Crystal  Symmetry  Functional  Mean atomic volume [Å3/atom]  experiment
Mg2CoWO6  R3  r²SCAN+U  11  -
YBi  Pm-3m  DFT-r2SCAN  29  -
Ca6Ni2Sn  Immm, no. 71  DFT-r2SCAN  28  -
Sr3EuS4  Pm-3m, no. 221  DFT-PBE  27  -
Hf2TaCo2Si3  Cmcm  DFT-PBE  15  -
Mn5Pt2Ga  I4/mmm, no. 139  DFT-r2SCAN  14  -
Li2SnSe3  R-3  r²SCAN+rVV10  21  Li2SnSe3 (Cc): volume = 25.08 Å³/atom (173 K, diffraction)
KTi2ICl4  C2/m, no. 12  r²SCAN+U  29  -
HfNbSCl7  P-1  r²SCAN+rVV10  26  -
NiRhZnAl  F-43m, no. 216  DFT-r2SCAN  13  -
YBi3  P63/mmc, no. 194  DFT-r2SCAN  30  -
natrite (soda ash)  -  DFT-PBE  12  volume = 11.39 Å³/atom (110 K, diffraction)